Simulation summary

Calculations on Mg3V4(PO4)6 (P-1, triclinic) with r²SCAN+U yield a ρ of 3.45 g cm⁻³ and a decomposition energy ΔE_d (compound minus competing phases) of -5 meV/atom.
Calculations on the molybdenum oxide MoO3 (Pbcn, orthorhombic) with HSE06 yield a total magnetic moment per atom of 0.00 μB/atom.
Calculations on B2 CsF with r2SCAN yield a total magnetic moment per atom of 0.00 μB/atom.
With r2SCAN, we obtain for the (111) surface of half-Heusler HfCoBi (F-43m, cubic) (no spin) (remark: may be polar) a surface energy γ of 1.72 J/m2.
With r2SCAN, we obtain for NiZnAl4 (I4/mcm) a total magnetic moment per atom of 0.00 μB/atom.
Calculations on the (10-10) surface of gallium zirconium nitride GaZr3N2 (P63/mmc, hexagonal) with r2SCAN yield a surface energy γ of 1.59 J/m2.
With r²SCAN+rVV10, we obtain for CdS2O6F2 (P-3, trigonal) an average volume per atom of 14.3 Å³/atom.
With r2SCAN, we obtain for the (100) surface of lithium cobalt nitride LiCoN (Pnma, orthorhombic) (remark: on (100), next to Li and N) a dissociative chemisorption energy of H2 with fragments on neighbouring sites at the r²SCAN level of 0.23 eV.
Calculations on the (010) surface of intermetallic La2Ni2Zn (Immm, orthorhombic) (no spin) with r2SCAN yield a surface energy γ of 0.92 J/m2.
With r2SCAN, we obtain for MnZr3(P2O7)4 (P1, triclinic) a ρ of 3.08 g cm⁻³, a decomposition energy ΔE_d (compound minus competing phases) of 36 meV/atom and a cohesive energy per atom of 5.84 eV/atom.
Calculations on spinel CuRh2S4 (Fd-3m) with r²SCAN+rVV10 yield an average volume per atom of 16.6 Å³/atom. Experimentally, it has a volume of 16.76 Å³/atom (diffraction).
Calculations on Ba5Sb2O2 (C2/m, monoclinic) with r²SCAN, without spin-orbit coupling, over all directions yield a conduction-band effective mass of 0.99 m_e.
With r²SCAN+rVV10, we obtain for the (101) surface of CsBaI3 (Pnma) (remark: perhaps lowered by a distortion) a surface energy γ of 0.27 J/m2.
Calculations on the manganese nickel arsenide MnNiAs (Pnma, orthorhombic) with r2SCAN yield a largest atom-resolved magnetic moment of 3.92 Bohr magnetons, a magnetization of 1.12 T, a Fermi-level spin polarization magnitude of 78 % and an energy advantage of parallel spin alignment over the best alternative arrangement of 18 meV per magnetic atom.
With r2SCAN, we obtain for Ca2Mg2As3 (C2/m) a calculated band gap E_g of 0.73 eV.
With r2SCAN, we obtain for Sr2YNiPO3 (P4/nmm, tetragonal) a ρ of 4.91 g cm⁻³, a decomposition energy ΔE_d (compound minus competing phases) of 115 meV/atom, a cohesive energy per atom of 5.53 eV/atom and a DOS at E_F of 0.16 per eV per atom.
Calculations on WMnPt6 (P4/mmm) with r2SCAN yield an average volume per atom of 15.2 Å³/atom.
Calculations on the yttrium telluride Y2Te3 (Fddd, orthorhombic) with HSE06 yield a calculated minimum direct energy gap of 1.19 eV and a calculated SOC-corrected band gap of 0.86 eV.
With r²SCAN+rVV10, we obtain for BaZrTeO6 (P-31c) a ρ of 5.22 g cm⁻³, a decomposition energy ΔE_d (compound minus competing phases) of 21 meV/atom and a cohesive energy per atom of 5.67 eV/atom.
With r2SCAN, we obtain for the manganese iron germanide MnFe4Ge (Cmmm, orthorhombic) (remark: the magnetic order is undecided) a total magnetic moment per atom of 0.00 μB/atom.
With r²SCAN+U, at the ground state's structure, we obtain for TlLaP2S6 (P21/c, monoclinic) a predicted Ce³⁺ 5d level position below the host CBM of 0.32 eV.
Calculations on the strontium lead oxide SrPbO2 (P21/m, monoclinic) with r²SCAN+rVV10 yield a ρ of 7.80 g cm⁻³, a decomposition energy ΔE_d (compound minus competing phases) of 58 meV/atom and a cohesive energy per atom of 4.79 eV/atom.
Calculations on a substitutional Sn impurity at the N site in indium aluminum nitride InAlN2 (Pna21, orthorhombic) with the study of a defect (r²SCAN, against HSE06's band edges) yield an E_form (lowest-energy defect site, midgap E_F, growth conditions favouring the defect) of 6.39 eV.
With r2SCAN, we obtain for the zirconium niobium indium carbide ZrNb3In2C2 (P3m1, trigonal) an average volume per atom of 16.4 Å³/atom.